Computed values

1. CuZnMg [Imma], uniaxial strain ∥ [100]: +3.6%: LDA density of electronic states g(E) within roughly 0.2 eV on either side of the Fermi level 0.242 states/eV per atom
2. SiPd [I-4m2]: rSCAN density of electronic states g(E) within roughly 0.2 eV on either side of the Fermi level 0.516 states/eV per atom
3. TiZrHf₂Si₄ [Pm], (100) in-plane biaxial strain of +1.5%: GGA-PBEsol density of electronic states g(E) within roughly 0.2 eV on either side of the Fermi level 0.258 states/eV per atom, E_strained − E_unstrained 7.065 meV/atom, average of the two in-plane principal stresses (tension taken as positive) 4.591 GPa
4. anti-NiAs-type niobium nitride: LDA density of electronic states g(E) within roughly 0.2 eV on either side of the Fermi level 0.203 states/eV per atom, ⟨v_F⟩ 4.768 10⁵ m/s, shear modulus (VRH average) 219.2 GPa, VRH Young's modulus 546.2 GPa, stiffness matrix element C11 641.2 GPa, stiffness matrix element C12 237.1 GPa [observed: NbN (hexagonal epsilon-NbN, P63/mmc): shear modulus = 200.5 GPa (ceramic, 300 K, ultrasonic interferometry); NbN (ε, hexagonal, P63/mmc): Young's modulus = 480 GPa]
5. ZrS (zirconium monosulfide) [P4/nmm], (100) in-plane biaxial strain of +2%: GGA-PBEsol density of electronic states g(E) within roughly 0.2 eV on either side of the Fermi level 0.610 states/eV per atom, ⟨v_F⟩ 5.135 10⁵ m/s, E_strained − E_unstrained 6.306 meV/atom, average of the two in-plane principal stresses (tension taken as positive) 2.584 GPa
6. AuC₆ [P6/mmm], at 9 GPa: GGA-PBEsol density of electronic states g(E) within roughly 0.2 eV on either side of the Fermi level 0.130 states/eV per atom
7. stannite ZnCu₂GeTe₄, (001) in-plane biaxial strain of +0.8%: PBE+D3(BJ) (remark: doubtful) density of electronic states g(E) within roughly 0.2 eV on either side of the Fermi level 0.108 states/eV per atom
8. Mn3Ni3Sn2 [Amm2], +2.4% biaxial strain in the (001) plane, other dimensions held: vdW-DF-C09 density of electronic states g(E) within roughly 0.2 eV on either side of the Fermi level 0.919 states/eV per atom, spin polarisation in the vicinity of the Fermi level -13.80 %, largest on-site spin moment 2.341 μ_B